Computed values

Formula	Space group	System	Method	Remark	Result	experimental value
GeBiTe3	P21/m	Si substituting for Bi, 25% Si	r²SCAN-L	-	density of states within about 0.4 eV of the Fermi level 0.499 states/eV per atom	-
Pd2AgGa	P4/mmm	(110) surface, 4.1 Å film	HSE06 hybrid DFT	-	work function 4.23 eV	-
ScVAu4	P4/mmm	-	r2SCAN meta-GGA	-	lattice constant a 3.481 Å; lattice constant c 8.653 Å	-
SrLa2AlO	P4/mmm	neutral La self-interstitial (La_{i}), 30-atom cell	HSE06 hybrid DFT	-	density of states within about 0.4 eV of the Fermi level 0.459 states/eV per atom	-
Ni7Zn3	C2/m	-	optB88-vdW	-	net magnetic moment 0.16 μB/atom	-
Sn3GeSSe7	P3m1	-	HSE06+D3(BJ)	-	theoretical widest gap near the Fermi level 0.795 eV; theoretical gap between filled and empty levels 0.795 eV	-
Ti2Pt2InBi	I-42d	-	MACE-MPA-0+D3(BJ) (machine-learned potential)	-	lowest optical phonon at the zone centre (negative if imaginary) 70.12 cm⁻¹	-
hexagonal close-packed Al (10-11) surface	-	15.3 Å film	BLYP	-	density of states within about 0.2 eV of the Fermi level 0.402 states/eV per atom	-
Al8PAs5Sb2	Cm	neutral Al vacancy (V_{Al}) (site 5 of 8), 32-atom cell	r2SCAN meta-GGA	-	mean outward shift of the defect site's first shell of neighbours -0.165 Å; largest shift of a host atom 0.312 Å	-
BaSr3Ni2H8	Amm2	-	PET-OMat-S (machine-learned potential)	-	shear modulus (Hill average) 19.59 GPa; Young's modulus (Hill average) 48.95 GPa; highest zone-centre vibration of the computed cell 1737 cm⁻¹; energy of mixing from Sr2NiH4 and Ba2NiH4 in the I4/mmm structure 8.468 meV/atom; Poisson's ratio (Hill average) 0.249; longitudinal speed of sound in a polycrystal 3.799 km/s	-
YInV2O8	I-4m2	Ti dopant on a vanadium site (Ti_{V}) (site 2 of 2), 1 in 8	DD-r²SCANH	-	theoretical widest gap near the Fermi level 3.666 eV; theoretical gap between filled and empty levels 1.485 eV; net spin moment of the cell 1 μB; largest spin moment on one atom 0.252 μB	-
VW2GeSi5	Fmm2	-	GGA-PBEsol	-	density of states within about 0.2 eV of the Fermi level 0.324 states/eV per atom; shear modulus (Hill average) 168.1 GPa; Young's modulus (Hill average) 397.8 GPa; Poisson's ratio (Hill average) 0.183; longitudinal speed of sound in a polycrystal 7.051 km/s; transverse speed of sound in a polycrystal 4.391 km/s	-
MgHgI2	-	(11-20)-cut slab, about 8 Å thick (on the ordered crystal's own axes)	r²SCAN+D3(BJ)	-	electron affinity 2.92 eV	-
tetragonal Fe2B	I4/mcm	-	GGA-PBEsol	-	density of states within about 0.4 eV of the Fermi level 0.880 states/eV per atom; spin polarisation near the Fermi level -5.66 %; largest spin moment on one atom 1.675 μB	ordered moment = 1.9 μB (tetragonal CuAl2-type, for Fe)
Ba2Ag2Cu2Se3S	Cm	-	GGA-PBEsol	-	volume 22.7 Å³/atom	-
Sr2O5I	C2	(100) surface, 9.1 Å film	vdW-DF-cx	-	work function 3.50 eV	-
B2 RuAl	Pm-3m	Lu dopant on a Ru site (Lu_{Ru}), 1 in 16	DFT-LDA	-	density of states within about 0.4 eV of the Fermi level 0.766 states/eV per atom	-
YScN2	C2	neutral Sc vacancy (site 3 of 3), 36-atom cell, from the pure elements	GGA-PBEsol	-	formation energy 8.89 eV	-
Ba3RuSb2O6	P-3m1	-	MACE-MPA-0 (machine-learned potential)	-	formation energy -1.73 eV/atom	-
Cr2Nb2C3Si	P3m1	Sn dopant on a Si site (Sn_{Si}) (12-fold site), 16.7% Sn	PBEsol+DMFT	-	largest lasting moment of a d shell in the paramagnet 1.410 μB; largest instantaneous moment of a d shell 2.295 μB	-
Ti3CuAl2 (0 0 1) surface	P2/m	6.8 Å film	r²SCAN+D3(BJ)-ATM	-	work function 4.25 eV	-
V2AuS4 (1 1 0) surface	Imm2	9.2 Å film	r²SCAN+SOC	doubtful: it includes the strain energy of another functional's geometry	surface energy 0.96 J/m2	-
Nb3TaVN5	Cm	-	MACE-MPA-0 (machine-learned potential)	-	formation energy -1.01 eV/atom	-
PtSbSe (0 1 0) surface	Pmn2_1	15.5 Å film	r²SCAN+SOC	-	work function 4.40 eV	-
NbCrTe5 (0 1 0) surface	P2_1/m	9.6 Å film	HSE06 hybrid DFT	doubtful: it includes the strain energy of another functional's geometry	surface energy 0.62 J/m2	-
La2BiO2	I4/mmm	Ti dopant on a La site (Ti_{La}), 1 in 10	GGA-PBEsol	-	density of states within about 0.4 eV of the Fermi level 0.249 states/eV per atom	-
Cs2AlF5	P4/mmm	Si substituting for Al, 1 in 4	r²SCAN+rVV10	-	substitution energy 4.38 eV	-
V2Rh3 (0 0 1) surface	Immm	20.6 Å film	HSEsol	-	work function 4.01 eV	-
TaNb2Mo3 (1 1 0) surface	P4/mmm	6.8 Å film	GGA-PBEsol	-	density of states within about 0.2 eV of the Fermi level 1.116 states/eV per atom	-
MgNi2Ga	-	(110)-cut slab, about 8 Å thick, with Al for the outermost Ga	r2SCAN meta-GGA	-	work function 4.34 eV	-
IrRhNi2 (1 0 0) surface	I-4m2	7.2 Å film	HSE06 hybrid DFT	-	theoretical band gap 0.00 eV	-
Cs6K4AgAuBi4	C2/m	-	PET-MAD-S 1.6 (machine-learned potential)	-	transverse speed of sound in a polycrystal 1.116 km/s; elastic Debye temperature 106.1 K	-